HISS+SOC gives Hg2SeTe (P3m1, no. 156) a volume of 31 Å³ per atom.
r²SCAN+rVV10 predicts that TiHfS3Se (P3m1, no. 156) has a volume of 22 Å³ per atom.
GGA-PBEsol predicts that TaNiSb (P63/mmc, no. 194) has a volume of 16 Å³ per atom.
r²SCAN+D3(BJ)-ATM predicts that AlN (Fm-3m, no. 225) (-3.6% biaxial strain in the (001) plane) has a volume of 8 Å³ per atom. When unstrained AlN (P63mc) is measured, the volume is 10.43 Å³/atom (diffraction).
AM05 predicts that chalcopyrite CdGeAs2 has a volume of 25 Å³ per atom.
PET-OMat-S (machine-learned potential) predicts that MgYAu2Ga2 (P-3m1) has a volume of 20 Å³ per atom.
SOGGA gives Ag3Al (Imm2) a volume of 16 Å³ per atom.
rVV10 gives Sn2Ge2S3Te (Pm, no. 6) a volume of 27 Å³ per atom.
r²SCAN+rVV10+SOC predicts that AgSc2AsSe2 (I-4m2, no. 119) has a volume of 27 Å³ per atom.
r²SCAN predicts that MnPtNi4 (Cmmm) (-0.75% uniaxial strain along [100]) has a volume of 12 Å³ per atom.
r²SCAN gives GaBAsSb (I212121, no. 24) a volume of 20 Å³ per atom.
SG4 gives WMnCoGa (I4/mmm) a volume of 12 Å³ per atom.
HSE06 gives InGa4PAs4 (R3m, no. 160) (+0.75% biaxial strain in the (0001) plane) a volume of 24 Å³ per atom.
PET-OMat-S (machine-learned potential) predicts that Ti3MoCo2 (Fmm2, no. 42) has a volume of 14 Å³ per atom.
r²SCAN gives Sr2K2NiO2Te2 (I4/mmm, no. 139) (remark: not the ground state) a volume of 24 Å³ per atom.
r²SCAN predicts that LiIBr2 (P63/mmc, no. 194) (-2% uniaxial strain along [1-100]) has a volume of 31 Å³ per atom.
r²SCAN+D3(BJ)-ATM predicts that BaMg2P2O8 (R-3, no. 148) has a volume of 12 Å³ per atom.
r²SCAN gives WTi2VC4 (R3m, no. 160) a volume of 10 Å³ per atom.
PBEsol+D3(BJ) gives InGa2Al3Sb6 (P3m1, no. 156) (at 4 GPa) a volume of 27 Å³ per atom.
mBEEF gives HfCuIn (P63mc, no. 186) a volume of 18 Å³ per atom.
TM predicts that ScGaAlN3 (P3m1, no. 156) has a volume of 10 Å³ per atom.
HSE06+D3(BJ) gives ZrTe2 (R-3m) a volume of 29 Å³ per atom.
MS-PBEl gives Li2O (Fm-3m) (+1.6% uniaxial strain along [110]) a volume of 8 Å³ per atom. When unstrained Li2O (Fm-3m) is measured, the volume is 8.19 Å³/atom (diffraction).
r²SCAN predicts that TaNbPt2Pd8 (C2/m, no. 12) (+1.5% uniaxial strain along [100]) has a volume of 15 Å³ per atom.
r²SCAN+D3(BJ) gives Te4AsP3Se2 (Cm, no. 8) a volume of 25 Å³ per atom.
r²SCAN gives LiNi4Sb (F-43m) a volume of 13 Å³ per atom.
GGA-PBEsol gives Ta2SiGe3 (Cm, no. 8) a volume of 16 Å³ per atom.
r²SCAN+rVV10 gives SnC (R3m, no. 160) a volume of 16 Å³ per atom.
LDA predicts that ScGe2SbSeS4 (Cm, no. 8) has a volume of 22 Å³ per atom.
PET-MAD-S 1.6 (machine-learned potential) predicts that CaPd2As3P (Imm2, no. 44) has a volume of 22 Å³ per atom.
r²SCAN predicts that Rh3Ag2Sb (P-3m1, no. 164) (-1.2% biaxial strain in the (0001) plane) has a volume of 16 Å³ per atom.
GGA-PBEsol predicts that Mg6GeO8 (Fm-3m, no. 225) (-1.5% biaxial strain in the (001) plane) has a volume of 10 Å³ per atom.